DFT results

[DFT (LDA)] Sn2STe (No. 166): bulk elastic modulus = 56 GPa
[EAM (force field)] TiWTa2 (C2/c): bulk elastic modulus = 186 GPa
[DFT (LDA)] Hg4S3Te (No. 121), Fmm2 order: bulk elastic modulus = 57 GPa
[PET-OMat-S (machine-learned potential)] AgCu2Al3 (P4/mmm): bulk elastic modulus = 101 GPa
[r2SCAN+D3(BJ)] In4Se3S (No. 156): bulk elastic modulus = 28 GPa
[MACE-MPA-0 (machine-learned potential)] HfMoCN (No. 156): bulk elastic modulus = 249 GPa
[PET-OMat-S (machine-learned potential)] Co3Pt2Cu3 (No. 99): bulk elastic modulus = 172 GPa
[PBE+D3(BJ)] ZrTiCl8 (No. 3): bulk elastic modulus = 12 GPa
[PET-OMat-S (machine-learned potential)] InGaAsSb (No. 25): bulk elastic modulus = 45 GPa
[MACE-MPA-0 (machine-learned potential)] Ca8ZnCdO10 (No. 166): bulk elastic modulus = 111 GPa
[MACE-MPA-0 (machine-learned potential)] CrNbC2 (No. 187): bulk elastic modulus = 304 GPa
[PBE+D3(BJ)] Ge3S5Se (No. 156): bulk elastic modulus = 40 GPa
[PET-OMAD-S (machine-learned potential)] Au3As (No. 221): bulk elastic modulus = 129 GPa
[SevenNet-l3i5 (machine-learned potential)] NbVW2 (No. 12): bulk elastic modulus = 252 GPa
[GFN1-xTB (tight binding)] MgCdGa4O8 (No. 216): bulk elastic modulus = 92 GPa
[MACE-MPA-0 (machine-learned potential)] BP (No. 216), on the lattice of BAs: bulk elastic modulus = 94 GPa; vs observed: unstrained BP (cubic zinc-blende, F-43m): bulk modulus = 179 GPa (single crystal, 300 K, single-crystal synchrotron XRD in diamond anvil cell)
[SevenNet-0 (machine-learned potential)] Ba4TlCdSn2 (No. 166): bulk elastic modulus = 20 GPa
[PET-OMat-S (machine-learned potential)] Mg2Co3Ni3C2 (No. 115): bulk elastic modulus = 182 GPa
[DFT (LDA)] rock-salt InAs: bulk elastic modulus = 76 GPa; vs observed: bulk modulus = 40.6 GPa (rock-salt, high-pressure phase, extrapolated to zero pressure, EDXD)
[PET-OMat-S (machine-learned potential)] PtCoCuAl (No. 99): bulk elastic modulus = 166 GPa
[DFT-PBEsol] PbAs2O6 (No. 162), on the lattice of HgAs2O6: bulk elastic modulus = 179 GPa
[MACE-MPA-0 (machine-learned potential)] Al6PAs3Sb2 (P3m1): bulk elastic modulus = 69 GPa
[DFT-r2SCAN] hexagonal WC (No. 187): bulk elastic modulus = 404 GPa; vs observed: bulk modulus = 439 GPa (hexagonal)
[DFT-PBEsol] Cd2SeTe (No. 160): bulk elastic modulus = 46 GPa
[DFT (LDA)] CaZnO2 (No. 156): bulk elastic modulus = 109 GPa
[SevenNet-0 (machine-learned potential)] TiNbCr2C2 (No. 99): bulk elastic modulus = 267 GPa
[DFT-PBEsol] AgPO3 (Fd-3m): bulk elastic modulus = 224 GPa
[SevenNet-l3i5 (machine-learned potential)] Mn2CoNi (No. 10): bulk elastic modulus = 263 GPa
[MACE-MPA-0 (machine-learned potential)] Pd2Ni2GeSi (No. 187): bulk elastic modulus = 168 GPa
[MACE-MPA-0 (machine-learned potential)] InFe2GaO6 (P-3m1): bulk elastic modulus = 144 GPa
[DFT (LDA)] Ni2AgSn (No. 225): bulk elastic modulus = 175 GPa
[GFN1-xTB (tight binding)] Ag (No. 225): bulk elastic modulus = 113 GPa; vs observed: bulk modulus = 100.7 GPa (298 K, isothermal)